{"compound": "Sn2S2SeTe", "space_group": "P3m1, trigonal", "method": "optB88-vdW", "V/N [Å^3/atom]": 27.1}
{"compound": "BaSrRu2O6", "space_group": "Imm2, orthorhombic", "method": "GGA-PBE", "V/N [Å^3/atom]": 12.9}
{"compound": "TaZr2N3", "space_group": "I4/mmm, tetragonal", "method": "r²SCAN", "V/N [Å^3/atom]": 11.6}
{"compound": "Cu3VSeS3", "space_group": "R3m", "system": "+0.75% biaxial strain in the (0001) plane", "method": "r²SCAN", "V/N [Å^3/atom]": 20.2}
{"compound": "CuPt-ordered GaP0.5As0.5", "method": "GGA-PBEsol", "V/N [Å^3/atom]": 21.8}
{"compound": "PrCr2GaC", "space_group": "Cmcm, orthorhombic", "method": "GGA-PBE", "V/N [Å^3/atom]": 15.5}
{"compound": "21R-SiC", "space_group": "R3m", "method": "PET-OMat-S (machine-learned potential)", "V/N [Å^3/atom]": 10.5, "expt.": "SiC (P3m1): volume 10.34 Å³/atom (diffraction)"}
{"compound": "ordered ZnSe0.5Te0.5", "space_group": "Cm, monoclinic", "method": "MACE-MPA-0 (machine-learned potential)", "V/N [Å^3/atom]": 26.7}
{"compound": "sphalerite-type cadmium selenide", "system": "-0.5% [110] uniaxial strain", "method": "LDA", "V/N [Å^3/atom]": 27.2, "expt.": "unstrained CdSe (P63mc): volume 28.05 Å³/atom (diffraction)"}
{"compound": "AgGaS2", "space_group": "R3m", "method": "GGA-PBE", "V/N [Å^3/atom]": 19.6, "expt.": "AgGaS2 (I-42d): volume 21.15 Å³/atom (diffraction)"}
{"compound": "Mg6HgTe7", "space_group": "R3m, rhombohedral", "method": "LDA", "V/N [Å^3/atom]": 33.0}
{"compound": "Li8HfO6", "space_group": "R-3, rhombohedral", "system": "under biaxial strain of +1% in the (0001) plane", "method": "GGA-PBE", "V/N [Å^3/atom]": 9.1}
{"compound": "cadmium tin arsenide", "space_group": "R-3m, rhombohedral", "method": "r²SCAN", "V/N [Å^3/atom]": 22.8}
{"compound": "Cd2TiSnO6", "space_group": "R3, rhombohedral", "method": "PET-OMAD-S (machine-learned potential)", "V/N [Å^3/atom]": 12.4}
{"compound": "Cu2CdSnO4", "space_group": "P-3m1", "system": "+1.5% biaxial strain in the (0001) plane", "method": "PET-OMat-S (machine-learned potential)", "V/N [Å^3/atom]": 15.4}
{"compound": "Li2BaGa2", "space_group": "I4/mmm", "method": "GGA-PBE", "V/N [Å^3/atom]": 24.7}